{"formula": "La₃ONSe₂", "sg": "C2/m, #12", "xc": "HSE06", "high-frequency dielectric constant": 5.79, "n": 2.41, "double refraction": 0.076, "R (below Eg)": 0.170, "optical polarizability [Å³ per formula unit]": 24.9}
{"formula": "BaBOF₃", "sg": "P2₁/c, #14", "xc": "r²SCAN", "high-frequency dielectric constant": 2.42, "ionic dielectric constant": 6.42, "n": 1.56, "double refraction": 0.018, "R (below Eg)": 0.047, "optical polarizability [Å³ per formula unit]": 5.96}
{"formula": "lanthanum platinum oxide La₄PtO₇", "sg": "C2/m, #12", "xc": "HSE06", "high-frequency dielectric constant": 4.64, "n": 2.15, "double refraction": 0.154, "R (below Eg)": 0.134, "optical polarizability [Å³ per formula unit]": 24.4}
{"formula": "GeS₂O₆", "sg": "P2₁/c, #14", "xc": "HSE06", "high-frequency dielectric constant": 2.95, "n": 1.72, "double refraction": 0.104, "R (below Eg)": 0.070, "optical polarizability [Å³ per formula unit]": 11.0}
{"formula": "Sn₄Se₃S", "sg": "Pm, #6", "xc": "r2SCAN and r2SCAN+rVV10", "high-frequency dielectric constant": 14.4, "ionic dielectric constant": 15.7, "n": 3.80, "double refraction": 0.258, "R (below Eg)": 0.340, "optical polarizability [Å³ per formula unit]": 41.5}
{"formula": "magnesium zinc oxide Mg₂ZnO₃", "sg": "P-3m1, #164", "xc": "r²SCAN", "high-frequency dielectric constant": 3.46, "ionic dielectric constant": 10.1, "n": 1.86, "double refraction": 0.018, "R (below Eg)": 0.090, "optical polarizability [Å³ per formula unit]": 6.09}
{"formula": "CrAgO₃F", "sg": "C2/m, #12", "xc": "r²SCAN", "high-frequency dielectric constant": 4.11, "ionic dielectric constant": 2.82, "n": 2.03, "double refraction": 0.348, "R (below Eg)": 0.115, "optical polarizability [Å³ per formula unit]": 10.7}
{"formula": "cesium potassium iron fluoride Cs₂KFeF₆", "sg": "Fm-3m, #225", "xc": "HSE06", "high-frequency dielectric constant": 2.25, "n": 1.50, "double refraction": 0.000, "R (below Eg)": 0.040, "optical polarizability [Å³ per formula unit]": 13.0}
{"formula": "cesium nickel chloride", "sg": "P6₃/mmc, #194", "xc": "r2SCAN+U+rVV10 and HSE06", "high-frequency dielectric constant": 3.04, "ionic dielectric constant": 3.03, "n": 1.74, "double refraction": 0.082, "R (below Eg)": 0.073, "optical polarizability [Å³ per formula unit]": 12.5, "experiment": "refractive index 1.812 (at 589 nm, along c, grain immersion in white light)"}
{"formula": "Gd₂GeO₅", "sg": "Pnma, #62", "xc": "r2SCAN and HSE06", "high-frequency dielectric constant": 3.66, "ionic dielectric constant": 10.6, "n": 1.91, "double refraction": 0.034, "R (below Eg)": 0.098, "optical polarizability [Å³ per formula unit]": 12.2, "experiment": "Gd2GeO5 (P21/c): refractive index 1.941"}
{"formula": "tapiolite iron(II) tantalate", "xc": "r2SCAN+U and HSE06", "high-frequency dielectric constant": 4.86, "ionic dielectric constant": 27.3, "n": 2.21, "double refraction": 0.096, "R (below Eg)": 0.141, "optical polarizability [Å³ per formula unit]": 14.1, "experiment": "refractive index 2.3 (tapiolite, at 589 nm)"}
{"formula": "TlAgTe", "sg": "Pnma", "xc": "r2SCAN and r2SCAN+rVV10", "high-frequency dielectric constant": 15.3, "ionic dielectric constant": 22.7, "n": 3.91, "double refraction": 0.328, "R (below Eg)": 0.351, "optical polarizability [Å³ per formula unit]": 16.4}
{"formula": "Li3MnO4", "sg": "Pmn21", "xc": "HSE06", "high-frequency dielectric constant": 3.16, "n": 1.78, "double refraction": 0.047, "R (below Eg)": 0.078, "optical polarizability [Å³ per formula unit]": 8.25}
{"formula": "strontium copper iridium oxide Sr₃CuIrO₆", "sg": "C2/c, #15", "xc": "HSE06", "high-frequency dielectric constant": 4.35, "n": 2.09, "double refraction": 0.230, "R (below Eg)": 0.124, "optical polarizability [Å³ per formula unit]": 19.1}
{"formula": "Al₂SrAs₂O₇", "sg": "R32, #155", "xc": "r²SCAN", "high-frequency dielectric constant": 2.94, "ionic dielectric constant": 3.89, "n": 1.71, "double refraction": 0.094, "R (below Eg)": 0.069, "optical polarizability [Å³ per formula unit]": 17.3}
{"formula": "niobium vanadium oxide NbVO₄", "sg": "I4₁md, #109", "xc": "PBEsol+U", "high-frequency dielectric constant": 7.93, "ionic dielectric constant": 119, "n": 2.82, "double refraction": 0.089, "R (below Eg)": 0.226, "optical polarizability [Å³ per formula unit]": 11.0}
{"formula": "strontium lithium nitridoaluminate", "sg": "P-1, #2", "xc": "HSE06", "high-frequency dielectric constant": 4.48, "n": 2.12, "double refraction": 0.052, "R (below Eg)": 0.128, "optical polarizability [Å³ per formula unit]": 13.2}
{"formula": "barium lutetium oxide BaLu₂O₄", "sg": "Pnma, #62", "xc": "HSE06", "high-frequency dielectric constant": 3.87, "n": 1.97, "double refraction": 0.026, "R (below Eg)": 0.106, "optical polarizability [Å³ per formula unit]": 12.1}
{"formula": "nickel vanadium fluoride NiV₂F₁₂", "sg": "P-1, #2", "xc": "HSE06", "high-frequency dielectric constant": 2.70, "n": 1.64, "double refraction": 0.024, "R (below Eg)": 0.059, "optical polarizability [Å³ per formula unit]": 15.4}
{"formula": "sodium barium niobium oxide NaBa₃NbO₆", "sg": "R-3c, #167", "xc": "r²SCAN", "high-frequency dielectric constant": 4.00, "ionic dielectric constant": 18.0, "n": 2.00, "double refraction": 0.063, "R (below Eg)": 0.111, "optical polarizability [Å³ per formula unit]": 21.8}
{"formula": "neodymium hydroxychloride", "sg": "P2₁/m, #11", "xc": "r²SCAN", "high-frequency dielectric constant": 3.36, "ionic dielectric constant": 6.07, "n": 1.83, "double refraction": 0.036, "R (below Eg)": 0.086, "optical polarizability [Å³ per formula unit]": 8.02}
{"formula": "calcium lanthanum ruthenium oxide CaLa₂RuO₆", "sg": "P2₁/c, #14", "xc": "HSE06", "high-frequency dielectric constant": 4.71, "n": 2.17, "double refraction": 0.047, "R (below Eg)": 0.136, "optical polarizability [Å³ per formula unit]": 18.1}
{"formula": "Ba2Bi2O2S3", "sg": "C2/m", "xc": "r2SCAN and r2SCAN+rVV10", "high-frequency dielectric constant": 6.92, "ionic dielectric constant": 46.9, "n": 2.63, "double refraction": 0.805, "R (below Eg)": 0.202, "optical polarizability [Å³ per formula unit]": 34.8}
{"formula": "potassium pentafluorotellurate", "sg": "Pbcm, #57", "xc": "HSE06", "high-frequency dielectric constant": 2.07, "n": 1.44, "double refraction": 0.029, "R (below Eg)": 0.032, "optical polarizability [Å³ per formula unit]": 7.62}
{"formula": "anti-PbCl2-type cesium selenide", "xc": "r2SCAN and r2SCAN+rVV10", "high-frequency dielectric constant": 3.85, "ionic dielectric constant": 4.80, "n": 1.96, "double refraction": 0.032, "R (below Eg)": 0.106, "optical polarizability [Å³ per formula unit]": 14.9}
{"formula": "scandium hafnium oxide Sc₂Hf₂O₇", "sg": "C2/m, #12", "xc": "HSE06", "high-frequency dielectric constant": 3.50, "n": 1.87, "double refraction": 0.062, "R (below Eg)": 0.092, "optical polarizability [Å³ per formula unit]": 17.3}
{"formula": "gold(II) sulfate", "sg": "Pbca, #61", "xc": "r2SCAN and r2SCAN+rVV10", "high-frequency dielectric constant": 3.90, "ionic dielectric constant": 2.01, "n": 1.97, "double refraction": 0.353, "R (below Eg)": 0.107, "optical polarizability [Å³ per formula unit]": 10.1}
{"formula": "SrB₄O₆F₂", "sg": "P-1, #2", "xc": "HSE06", "high-frequency dielectric constant": 2.20, "n": 1.48, "double refraction": 0.125, "R (below Eg)": 0.038, "optical polarizability [Å³ per formula unit]": 10.9}
{"formula": "tetragonal niobium oxyphosphate", "xc": "r²SCAN", "high-frequency dielectric constant": 3.81, "ionic dielectric constant": 7.29, "n": 1.95, "double refraction": 0.029, "R (below Eg)": 0.104, "optical polarizability [Å³ per formula unit]": 9.77}
{"formula": "Pr5As2O10Cl", "sg": "C2/m", "xc": "r²SCAN", "high-frequency dielectric constant": 4.08, "ionic dielectric constant": 16.8, "n": 2.02, "double refraction": 0.088, "R (below Eg)": 0.114, "optical polarizability [Å³ per formula unit]": 35.7}
{"formula": "indium telluride chloride", "sg": "P2₁/c, #14", "xc": "r2SCAN and r2SCAN+rVV10", "high-frequency dielectric constant": 5.92, "ionic dielectric constant": 7.21, "n": 2.43, "double refraction": 0.248, "R (below Eg)": 0.174, "optical polarizability [Å³ per formula unit]": 13.8}
{"formula": "zinc beryllium telluride ZnBeTe₂", "sg": "Cm, #8", "xc": "r2SCAN and r2SCAN+rVV10", "high-frequency dielectric constant": 7.38, "ionic dielectric constant": 1.96, "n": 2.72, "double refraction": 0.025, "R (below Eg)": 0.213, "optical polarizability [Å³ per formula unit]": 16.3}